Simulation summary

Formula; Space group; Case; lab value; Theory; Remark; Result
HfZrSi2O8; I-4m2; -1.2% uniaxial strain along [100]; -; PET-MAD-S 1.6 (machine-learned potential); -; "energy relative to the unstrained cell 1.870 meV/atom; uniaxial stress, positive in tension -4.681 GPa"
bismuth telluride; -; atomically thin sheet; -; hybrid DFT (HSE06); -; ionization energy 5.73 eV
TiSnSi2O8; Pmmm; -; -; DFT (PBE); -; "density 4.896 g/cm³; mean distance to the nearest neighbour 1.863 Å; lattice constant a 2.900 Å; lattice constant b 6.364 Å; lattice constant c 6.446 Å; mean distance from the Ti site to its 6 nearest neighbours 1.941 Å"
Ca3PCl3 perovskite; -; -; -; DFT (r2SCAN); -; calculated smallest direct gap 2.176 eV
ZnPb5S4Se2; Amm2; -; -; DFT (LDA); doubtful: it includes the strain energy of another functional's geometry; energy of formation -0.42 eV/atom
Bi2AlGa; P3m1; -; -; DFT (LDA); -; volume 31.4 Å³/atom
ZnMgO2; R-3m; -; -; DFT (r2SCAN); -; mean electronic relative permittivity 3.716
WHfO5; Pm; under +2.4% shear between [010] and [001]; -; HSE06@PBE; -; calculated band gap 3.32 eV
AuRbSe; Cmcm; +2.4% equibiaxial strain in (100), other strain components zero; -; PW91; -; calculated smallest direct gap 1.950 eV
HgZn2PSb; P4mm; -; -; PBE+D3(BJ); doubtful; density of states within about 0.2 eV of the Fermi level 0.342 states/eV per atom
Sn2Ge3Te5; C2/m; +1.5% equibiaxial strain in (001); -; DFT (PBEsol); -; "energy relative to the unstrained cell 3.919 meV/atom; mean in-plane stress, positive in tension 1.546 GPa"
MoWNb2; P2/m; -3.6% equibiaxial strain in (100), other strain components zero; -; DFT (LDA); -; "density of states within about 0.2 eV of the Fermi level 0.549 states/eV per atom; mean Fermi velocity 7.230 10⁵ m/s; energy relative to the unstrained cell 79.60 meV/atom; mean in-plane stress, positive in tension -23.74 GPa"
double perovskite barium calcium tungstate; Fm-3m; -; -; DFT (LDA); doubtful: it includes the strain energy of another functional's geometry; energy of formation -3.17 eV/atom
MoWHf2N4; C2/m; under 3 GPa; -; DFT (r2SCAN); -; density of states within about 0.2 eV of the Fermi level 0.234 states/eV per atom
HfGeTi2O8; P422; -; -; DFT (PBEsol); -; "density 6.721 g/cm³; mean distance to the nearest neighbour 1.918 Å; lattice constant a 4.932 Å; lattice constant c 4.824 Å; mean distance from the Ge site to its 8 nearest neighbours 2.093 Å"
SiGe; R-3m; under uniaxial strain of +2% in the [11-20] direction, other dimensions fixed; -; GFN1-xTB (tight binding); -; "energy relative to the unstrained cell 3.606 meV/atom; uniaxial stress, positive in tension 2.467 GPa"
PbZrSr2O6; P4/mmm; keeping the Ba2ZrPbO6 lattice; -; HSE06@PBE; -; calculated smallest direct gap 2.977 eV
Co3Mn; P4/mmm; -; -; MEAM (force field); -; volume 11.2 Å³/atom
VNbAsP; Imm2; -; -; PET-OMat-S (machine-learned potential); -; bulk modulus 156 GPa
Mn2As; P4/nmm; spins alternating (110) planes; -; DFT (PBEsol); -; "density 7.786 g/cm³; mean distance to the nearest neighbour 2.454 Å"
Hf2Br3Cl3; Cm; -; -; PBE+D3(BJ); -; density of states within about 0.2 eV of the Fermi level 0.671 states/eV per atom
Al3As2Sb; P3m1; -; -; PET-OMat-S (machine-learned potential); -; volume 25.7 Å³/atom
CdZn3O4; P3m1; -; -; PBE+D3; -; "elastic constant C33 197.3 GPa; elastic constant C44 24.97 GPa; Poisson's ratio (Hill average) 0.381; longitudinal speed of sound in a polycrystal 5.125 km/s; transverse speed of sound in a polycrystal 2.246 km/s; elastic Debye temperature 319.1 K"
δ′-NbN; P63/mmc; -; -; DFT (PBE); -; "resistivity times mean free path, ρλ (in the basal plane) 25.60 10⁻¹⁶ Ω m²; resistivity times mean free path, ρλ (along c) 17.13 10⁻¹⁶ Ω m²"
chromium nitride; I4/mmm; -1.2% equibiaxial strain in (001); unstrained CrN (Fm-3m): volume = 8.92 Å³/atom (diffraction); DFT (LDA); -; volume 7.9 Å³/atom
BiSbTe3; R3m; -2.25% equibiaxial strain in (0001), other strain components zero; -; PBE+D3(BJ); -; "mean distance to the nearest neighbour 3.032 Å; shortest distance from Bi to its first shell of neighbours 3.038 Å; longest distance from Bi to its first shell of neighbours 3.198 Å"
PtTi2ZrSi4; Pm; -1.5% equibiaxial strain in (001); -; PET-OMat-S (machine-learned potential); -; volume 15.7 Å³/atom
In2S3; -; sheet; -; PBE+D4; -; ionization energy 6.08 eV
vanadium nitride; P63/mmc; +1.5% equibiaxial strain in (0001), other strain components zero; -; PET-OMat-S (machine-learned potential); -; "energy relative to the unstrained cell 9.004 meV/atom; mean in-plane stress, positive in tension 10.70 GPa"
In6As5N; P31m; +2.4% biaxial strain in the (0001) plane, other dimensions held; -; DFT (LDA); -; "energy relative to the unstrained cell 13.73 meV/atom; mean in-plane stress, positive in tension 3.451 GPa"
Ir2RuWO8; Cmmm; -; -; DFT (PBE); -; bulk modulus 260 GPa
lithium metathioborate; R3m; under 6 GPa; -; AM05; -; hole mass (harmonic mean over directions) 0.788 m_e